First-principles data

We ran DFT-r2SCAN on TaNbN$_{2}$ (C2/m) (uniaxially strained by -1.6% along [100]) and found that its lattice parameter a is 10.17 angstrom, its cell length b is 3.126 angstrom, its length of lattice vector c is 5.480 angstrom, its ρ$_{calc}$ is 11.64 g/cm3, its mean nearest-neighbor separation is 2.136 angstrom and its shortest bond length from N to its first coordination sphere is 2.058 angstrom.
When S (P3$_{1}$21) is calculated with DFT-PBE (remark: doubtful), the lattice parameter a is 5.032 angstrom.
We ran DFT-PBE on a sheet of Nb$_{2}$MoWS$_{8}$ and found that its lattice parameter a is 6.550 angstrom, its cell length b is 11.36 angstrom, its mean nearest-neighbor separation is 2.430 angstrom and its thickness between the outermost atoms is 3.136 angstrom.
When unstrained ZrO2 (P42/nmc) is measured, a = 3.599, c = 5.159 Å (powder X-ray diffraction). When unstrained ZrO2 (tetragonal, P42/nmc) is measured, the density is 6.1 g/cm³. We ran DFT-PBEsol on ZrO2 (P42/nmc) (+1.2% biaxial strain in the (001) plane) and found that its lattice parameter a is 3.630 angstrom, its length of lattice vector c is 5.152 angstrom, its ρ$_{calc}$ is 6.029 g/cm3, its mean nearest-neighbor separation is 2.088 angstrom, its shortest bond length from Zr to its first coordination sphere is 2.088 angstrom and its maximum first-shell bond length around zirconium is 2.088 angstrom.
We ran DFT-PBEsol on Ba$_{2}$NdSbO$_{6}$ (R$\bar{3}$) (uniaxially strained by -1.2% along [0001]) and found that its lattice parameter a is 6.076 angstrom, its length of lattice vector c is 14.51 angstrom, its ρ$_{calc}$ is 6.836 g/cm3, its mean nearest-neighbor separation is 2.189 angstrom, its shortest bond length from Ba to its first coordination sphere is 2.785 angstrom and its maximum first-shell bond length around barium is 3.299 angstrom.
When LuSc$_{5}$Ta$_{2}$O$_{14}$ (C2) (under biaxial strain of +2.4% in the (001) plane) is calculated with DFT-PBEsol, the lattice parameter a is 10.25 angstrom, the cell length b is 7.310 angstrom, the length of lattice vector c is 7.037 angstrom, the ρ$_{calc}$ is 6.209 g/cm3, the mean nearest-neighbor separation is 2.027 angstrom and the shortest bond length from O to its first coordination sphere is 1.907 angstrom.
When AgCu5Sn2 (Pm) (+1.6% uniaxial strain along [001]) is calculated with DFT (LDA), the lattice parameter a is 4.779 angstrom, the cell length b is 4.269 angstrom, the length of lattice vector c is 5.567 angstrom, the ρ$_{calc}$ is 9.695 g/cm3, the mean nearest-neighbor separation is 2.605 angstrom and the shortest bond length from Sn to its first coordination sphere is 2.690 angstrom.
We ran PBE+U on NaCuMnF$_{6}$ (P4$_{2}$nm) and found that its lattice parameter a is 5.038 angstrom and its length of lattice vector c is 9.333 angstrom.
In experiments on unstrained PbTiO3 (P4mm), the density is 7.78 g/cm³ (ceramic). We ran DFT-PBE on PbTiO$_{3}$ (Amm2) (under biaxial strain of -0.75% in the (001) plane) and found that its lattice parameter a is 3.884 angstrom, its cell length b is 5.652 angstrom, its length of lattice vector c is 5.884 angstrom, its ρ$_{calc}$ is 7.793 g/cm3, its mean nearest-neighbor separation is 1.985 angstrom and its shortest bond length from Pb to its first coordination sphere is 2.445 angstrom.
In experiments on unstrained SrRuO3 (orthorhombic, Pnma), the density is 6.484 g/cm³. We ran DFT-PBE on tetragonal perovskite SrRuO$_{3}$ (I4/mcm) (under biaxial strain of +2.4% in the (001) plane) and found that its lattice parameter a is 5.687 angstrom, its length of lattice vector c is 7.886 angstrom, its ρ$_{calc}$ is 6.164 g/cm3, its mean nearest-neighbor separation is 2.122 angstrom, its shortest bond length from Sr to its first coordination sphere is 2.593 angstrom and its maximum first-shell bond length around strontium is 3.057 angstrom.
We ran DFT-PBE on a sheet of SnMoS$_{4}$ and found that its lattice parameter a is 3.346 angstrom, its cell length b is 6.312 angstrom, its mean nearest-neighbor separation is 2.458 angstrom and its thickness between the outermost atoms is 3.138 angstrom.
When PbGe$_{7}$ (P3m1) is calculated with DFT-PBE, the lattice parameter a is 4.168 angstrom, the length of lattice vector c is 13.86 angstrom, the ρ$_{calc}$ is 5.701 g/cm3, the mean nearest-neighbor separation is 2.535 angstrom, the shortest bond length from Pb to its first coordination sphere is 2.673 angstrom and the maximum first-shell bond length around lead is 2.754 angstrom.
We ran rev-vdW-DF2 on W3MoTe8 (Pmm2) (-1.5% biaxial strain in the (010) plane) and found that its lattice parameter a is 3.483 angstrom, its cell length b is 14.21 angstrom, its length of lattice vector c is 6.033 angstrom, its ρ$_{calc}$ is 9.280 g/cm3, its mean nearest-neighbor separation is 2.726 angstrom and its shortest bond length from Mo to its first coordination sphere is 2.723 angstrom.
When YScGa$_{2}$O$_{6}$ (P2$_{1}$/c) (under biaxial strain of -3% in the (001) plane) is calculated with DFT-PBEsol, the lattice parameter a is 5.147 angstrom, the cell length b is 5.133 angstrom, the length of lattice vector c is 9.925 angstrom, the ρ$_{calc}$ is 5.379 g/cm3, the mean nearest-neighbor separation is 1.889 angstrom and the shortest bond length from O to its first coordination sphere is 1.819 angstrom.
We ran DFT-PBEsol on TaGaP (P$\bar{6}$2m) (uniaxially strained by +1% along [0001]) and found that its lattice parameter a is 6.894 angstrom, its length of lattice vector c is 3.378 angstrom, its ρ$_{calc}$ is 10.09 g/cm3, its mean nearest-neighbor separation is 2.581 angstrom, its shortest bond length from P to its first coordination sphere is 2.519 angstrom and its maximum first-shell bond length around phosphorus is 2.716 angstrom.
When Ti2GeSi3 (P2/c) is calculated with DFT-PBEsol, the lattice parameter a is 4.814 angstrom, the cell length b is 8.277 angstrom, the length of lattice vector c is 4.914 angstrom, the ρ$_{calc}$ is 4.917 g/cm3, the mean nearest-neighbor separation is 2.544 angstrom and the angle between the a and c axes of the conventional cell is 119.4 degrees.